Calculated properties

Calculations on antifluorite lithium selenide with PBEsol yield a cell length a of 5.947 Å, a crystallographic density Dx of 2.933 g/cm3, a mean nearest-neighbour distance of 2.575 Å, a smallest first-neighbour distance of lithium of 2.575 Å and a longest Li–X distance (X = first-shell neighbor) of 2.575 Å. In the lab, it shows a = 6.002 Å (antifluorite) and a density of 2.83 g/cm³ (fluorite, X-ray).

Calculations on zinc-blende CdTe in F-43m with PBEsol yield a V/N of 34.2 Å3/atom. When it is measured, the volume is 34.01 Å³/atom (diffraction).

Calculations on gray tin (tin) (biaxial ε∥ = +3%, (001) plane) with PBE yield a DOS near EF (about ±0.2 eV) of 0.115 states/eV per atom, an elastic strain energy of 10.24 meV per atom and a mean in-plane stress σ∥ (positive = tensile) of 1.463 GPa.

Calculations on Li₂NaP in No. 225 with PET-OMat-S (machine-learned potential) yield a VRH shear modulus G of 26.56 GPa, an aggregate Young's modulus Y (VRH) of 65.08 GPa, an elastic stiffness coefficient c11 of 69.59 GPa, an elastic stiffness coefficient c12 of 24.40 GPa, an elastic stiffness coefficient c44 of 29.59 GPa and a Poisson's ratio from the Hill-averaged bulk and shear moduli of 0.225.

Calculations on Ga4AsP3 in P-43m with PBEsol yield a direction-averaged hole mass mh (harmonic mean) of 0.176 mₑ, a VRH shear modulus G of 50.56 GPa, an aggregate Young's modulus Y (VRH) of 125.5 GPa, a highest Γ-point phonon frequency of the simulation cell of 350.3 1/cm, a mixing enthalpy with respect to F4̄3m GaAs and F4̄3m GaP of 6.413 meV per atom and a Poisson's ratio from the Hill-averaged bulk and shear moduli of 0.241.

With PBEsol, we obtain for O3-RhNaO₂ in No. 166 (biaxial ε∥ = -3%, (0001) plane) (remark: without LO-TO splitting) a top zone-centre optical mode of 537 1/cm.

Calculations on SiGe in No. 164 (biaxial ε∥ = +2%, (0001) plane) with GFN1-xTB (tight binding) yield an elastic strain energy of 9.172 meV per atom and a mean in-plane stress σ∥ (positive = tensile) of 3.077 GPa.

Calculations on anti-CdI2-type tantalum hemicarbide (at 3 GPa) with LDA (remark: without LO-TO splitting) yield a top zone-centre optical mode of 685 1/cm.

Calculations on B₂AsN in No. 115 with PBEsol yield a compression modulus of 206 GPa.

With PET-OMat-S (machine-learned potential), we obtain for Zr₃HfN₄ in No. 123 a V/N of 12.0 Å3/atom.

With PBEsol, we obtain for InScN₂ in No. 166 a computed min. direct gap of 2.526 eV.

Calculations on fcc gold (biaxial ε∥ = +1%, (001) plane) with r²SCAN yield a phonon-limited in-plane resistivity ρab at 300 K of 2.884 μΩ-cm, a phonon-limited resistivity along the c axis at 300 K of 2.839 μΩ-cm, a λep of 0.207 and an electron mean free path λ (300 K) of 30.75 nm. Experiment gives unstrained Au (Fm-3m) a resistivity of 2.3 μΩ cm (bonding wire), a resistivity of 2.21 μΩ cm (at 293 K) and an electron–phonon coupling constant of 0.13 (femtosecond pump-probe reflectivity).

With PBEsol, we obtain for InGa3P4 in I-42m (on the lattice of InGa3As4) a direction-averaged hole mass mh (harmonic mean) of 0.106 mₑ.

Calculations on shandite Sn₂Ni₃S₂ with PBEsol yield a ΔHf of -0.46 eV per atom.

With HSE06@PBE, we obtain for cubic zinc indium sulfide in No. 227 a computed min. direct gap of 2.460 eV. Measurements on ZnIn2S4 (hexagonal, P63mc) find a band gap of 2.5 eV (powder, 300 K, UV-Vis diffuse reflectance).

Calculations on TiSiO₄ (titanium orthosilicate) in No. 119 with PET-OMat-S (machine-learned potential) yield a lowest Γ-point phonon frequency excluding acoustic modes (imaginary reported as negative) of 238.0 1/cm, an isotropic average of the lattice thermal conductivity tensor at 300 K of 18.25 W/m-K, a κ_lat ⊥ c at 300 K of 17.97 W/m-K, a lattice thermal conductivity parallel to c (300 K) of 18.81 W/m-K and an average κL at 300 K (isotopically pure) of 18.35 W/m-K.